Ba4N2HBr (R-3m, rhombohedral), (0001) biaxial strain, ε = -0.75%
functional: DFT-HSE06
calculated smallest direct gap: 2.054 eV

chalcopyrite MgSiP2 (I-42d), +1% uniaxial strain along [100]
functional: DFT-r2SCAN
calculated smallest direct gap: 1.577 eV
experimental value: unstrained MgSiP2 (I-42d): band gap = 2.2 eV

Bi2Ti4O11 (C2/m), -0.5% uniaxial strain along [010]
functional: r²SCAN+SOC
calculated smallest direct gap: 2.985 eV

RbScIn2I6 (R3, rhombohedral), with the lattice vectors of RbYIn2I6
functional: DFT-r2SCAN
calculated smallest direct gap: 2.125 eV

LiN3 (C2/m, monoclinic)
functional: rSCAN
calculated smallest direct gap: 4.232 eV

CaBiO2Cl (P21/m, monoclinic)
functional: DFT-HSE06
calculated smallest direct gap: 4.944 eV

Ti2Pt2GeSn (R3m, rhombohedral)
functional: DFT-HSE06
calculated smallest direct gap: 1.756 eV

InAl3N3P (Pm, monoclinic), (001) biaxial strain, ε = -1.5%
functional: LAK
calculated smallest direct gap: 0.546 eV

RbLiZnS2 (C2/c, monoclinic), (100) biaxial strain, ε = +1.5%
functional: OFR2
calculated smallest direct gap: 2.889 eV

Fr5CuO2Po (P4/mmm)
functional: LC-ωPBE
calculated smallest direct gap: 6.056 eV

Cs2PbGeBr6 (R-3, rhombohedral), at p = 3 GPa
functional: DFT-r2SCAN
calculated smallest direct gap: 1.085 eV

Sr2IrH5 (I4mm, tetragonal), uniaxial strain ∥ [001]: +2.4%
functional: evGW@r²SCAN
calculated smallest direct gap: 1.928 eV

In2Al5As6Sb (R3m, rhombohedral)
functional: HISS
calculated smallest direct gap: 0.646 eV

Rb2PdTe2 (Immm, orthorhombic)
functional: DFT-HSE06
calculated smallest direct gap: 2.028 eV

TiZrO4 (Pmc21, orthorhombic)
functional: DFT-HSE06
calculated smallest direct gap: 4.668 eV
experimental value: TiZrO4 (alloy, Pbcn): band gap = 3.65 eV (diffuse reflectance at room temperature)

Ba2Sc2O5 (P4/mmm, tetragonal), at p = 3 GPa
functional: DFT (LDA)
calculated smallest direct gap: 1.549 eV

Hf3SnO8 (Immm)
functional: TM
calculated smallest direct gap: 2.831 eV

MgZn5Te6 (P3m1, trigonal), (10-10) biaxial strain, ε = +1.6%
functional: GW (G0W0 from PBEsol)
calculated smallest direct gap: 2.009 eV

Bi2O2Se (I4/mmm, tetragonal), uniaxial strain ∥ [100]: -1%
functional: DFT-HSE06
calculated smallest direct gap: 2.089 eV

Ag2GeS3 (Cc, monoclinic), (010) biaxial strain, ε_∥ = +1%, ε_⊥ = 0
functional: HSE03
calculated smallest direct gap: 1.354 eV
experimental value: unstrained Ag2GeS3 (Cmc21): smallest direct gap = 2.13 eV (powder, UV-vis diffuse reflectance)

Zn6S2TeSe3 (P1, triclinic), uniaxial strain ∥ [001]: +0.75%
functional: DD-RSH-CAM
calculated smallest direct gap: 2.929 eV

NaLi2F3 (I4/mmm, tetragonal)
functional: DFT (LDA)
calculated smallest direct gap: 5.649 eV

NaLiSn2Br6 (R3)
functional: DFT (LDA)
calculated smallest direct gap: 2.782 eV

Be4IrAl (F-43m, cubic)
functional: DFT (LDA)
calculated smallest direct gap: 1.066 eV